First-principles data

Q: What does r²SCAN give for W3P (Pm-3n) (no spin)?
A: The bulk modulus is 282 GPa.

Q: What does GGA-PBE give for ZrNb$_2$B$_6$ (P6/mmm, No. 191)?
A: The bulk modulus is 271 GPa.

Task: estimate the r²SCAN result for LiFeP (P4/nmm, No. 129).
Answer: bulk modulus 52 GPa

Q: What does r2SCAN+rVV10 give for Tl$_2$CuSbSe$_3$ (P2$_1$3, No. 198)?
A: The bulk modulus is 34 GPa.

Q: What does r2SCAN+rVV10 give for NaLaCl$_4$ (P3, No. 143) (spin-unpolarized)?
A: The bulk modulus is 42 GPa.

Task: estimate the r²SCAN result for Li$_3$AlN$_2$ (I$\bar{4}$2d, No. 122).
Answer: bulk modulus 112 GPa

Task: estimate the r²SCAN result for AlTiTaO6 (P42nm).
Answer: bulk modulus 228 GPa

Q: What does r²SCAN give for PbBeO3 (R-3c)?
A: The bulk modulus is 162 GPa.

Q: What does r²SCAN give for TiTaMoB$_6$ (P$\bar{6}$m2, No. 187)?
A: The bulk modulus is 299 GPa.

Q: What does GGA-PBE give for Ce$_3$Ni$_2$B$_2$N$_3$ (I4/mmm, No. 139)?
A: The bulk modulus is 167 GPa.

Task: estimate the r2SCAN+rVV10 result for Li5NI2 (Immm).
Answer: bulk modulus 26 GPa

Task: estimate the r2SCAN+rVV10 result for CsGaTi$_2$O$_6$ (Immm, No. 71).
Answer: bulk modulus 83 GPa

Task: estimate the r²SCAN result for PdSn$_2$Bi (P$\bar{3}$m1, No. 164).
Answer: bulk modulus 61 GPa

Q: What does r²SCAN give for EuRh2P2 (I4/mmm)?
A: The bulk modulus is 88 GPa.

Task: estimate the r2SCAN+rVV10 result for ThSbI (Pnma, No. 62) (spin-unpolarized).
Answer: bulk modulus 51 GPa

Q: What does GGA-PBE give for monoclinic TiO (C2/m)?
A: The bulk modulus is 195 GPa.

Task: estimate the GGA-PBE result for Nd$_4$Ni$_5$Ga$_3$ (Pm, No. 6).
Answer: bulk modulus 80 GPa

Task: estimate the r2SCAN+rVV10 result for TlAl2AsO6 (C2/m).
Answer: bulk modulus 84 GPa

Task: estimate the GGA-PBE result for MnP-type WP (Pnma).
Answer: bulk modulus 221 GPa

Task: estimate the r²SCAN result for Gd$_2$In (P6$_3$/mmc, No. 194).
Answer: bulk modulus 54 GPa

Q: What does r²SCAN give for CrBe$_2$C$_2$ (P6$_3$/mmc, No. 194) (spin-unpolarized)?
A: The bulk modulus is 260 GPa.

Q: What does r²SCAN give for Mn3Ni2PdAs3 (I-4m2)?
A: The bulk modulus is 119 GPa.

Task: estimate the r²SCAN result for SnS (P2$_1$3, No. 198).
Answer: bulk modulus 23 GPa
When SnS (Pnma) is measured, the bulk modulus is 36.6 GPa (synchrotron powder XRD under pressure).

Q: What does GGA-PBE give for CrV$_4$N$_5$ (P$\bar{6}$m2, No. 187)?
A: The bulk modulus is 337 GPa.